yttrium niobium selenide (Y$_{6}$NbSe$_{12}$) (R$\bar{3}$), (0001) biaxial strain, ε = -3% / WC / calculated band gap 0.00 eV
intermetallic NdCuIn$_{3}$ (I4mm) / HSE12 / calculated band gap 0.00 eV
tin sulfide (SnS$_{2}$) (P2$_{1}$/c) / HSE06 / calculated band gap 2.87 eV; vs lab value: SnS2 (P-3m1): band gap = 2.2 eV (298 K, direct)
BaCaNH (P6$_{3}$mc), uniaxially strained by -1.2% along [0001] / PBEsol / calculated band gap 1.80 eV
AlSiTe$_{3}$ (C2/m) / r²SCAN+D3(BJ) / calculated band gap 1.43 eV
ordered CsAl$_{0.5}$Ga$_{0.5}$C$_{2}$O$_{6}$ (P$\bar{1}$), uniaxially strained by +2% along [100] / r2SCAN / calculated band gap 4.77 eV
thallium magnesium hydride (Tl$_{2}$MgH$_{4}$) (I4/mmm) / r2SCAN / calculated band gap 0.00 eV
intermetallic CaAu$_{4}$Bi$_{4}$ (I4/m) / PBEsol / calculated band gap 0.00 eV
Au$_{2}$CdSiSe$_{4}$ (I$\bar{4}$2m) / M05 / calculated band gap 1.54 eV
intermetallic CuAuBiSn$_{2}$ (P3m1) / HISS / calculated band gap 0.00 eV
SrPb3 (Pm-3m) / HSE06 / calculated band gap 0.00 eV; vs lab value: band gap = 0 eV (a metal, no gap)
ordered MoSSe$_{0.5}$Te$_{0.5}$, ultrathin sheet, ε$_{biax}$ = +2.4% in plane / PBEsol / calculated band gap 1.17 eV
hafnium vanadium selenide (HfV$_{2}$Se$_{6}$) (C2/m) / HSE06 / calculated band gap 0.00 eV
Sn2HgZnS4 (Cm) / PBEsol / calculated band gap 0.33 eV
HfSiO$_{4}$ (I4$_{1}$/amd) / GLLB-SC / calculated band gap 8.84 eV; vs lab value: HfSiO4 (amorphous): band gap = 6.0 eV
terbium gallium oxide (Tb$_{3}$Ga$_{5}$O$_{12}$) (Ia$\bar{3}$d) / r2SCAN / calculated band gap 0.44 eV
intermetallic TaNiGa (P$\bar{6}$2m) / HSE06 / calculated band gap 0.00 eV
NaBa3Ta2O9 (P-3m1), +5.4% shear strain between [1-100] and [11-20] / BEEF-vdW / calculated band gap 0.00 eV
HfTa$_{4}$C$_{3}$N (Cm) / PBEsol / calculated band gap 0.00 eV
ordered Cd$_{0.5}$Mg$_{0.5}$Se (Pmmn), same cell size and shape as PbMgSe$_{2}$ / HSE06 / calculated band gap 0.91 eV
C$_{6}$N$_{4}$ (P2$_{1}$/c), 6 GPa / HSE03 / calculated band gap 2.39 eV
tin sulfide (Sn$_{5}$S$_{7}$) (P$\bar{3}$m1), (0001) biaxial strain, ε = +1.6% / vdW-DF3-opt2 / calculated band gap 0.00 eV
CaIrO3-type MgGeO$_{3}$, (001) biaxial strain, ε = +0.5% / LDA / calculated band gap 2.80 eV; vs lab value: unstrained MgGeO3 (Pbca): optical gap = 5.68 eV (polycrystal, 295 K, diffuse reflectance)
rubidium magnesium lithium telluride (RbMgLiTe$_{2}$) (I$\bar{4}$m2) / HSE06 / calculated band gap 3.09 eV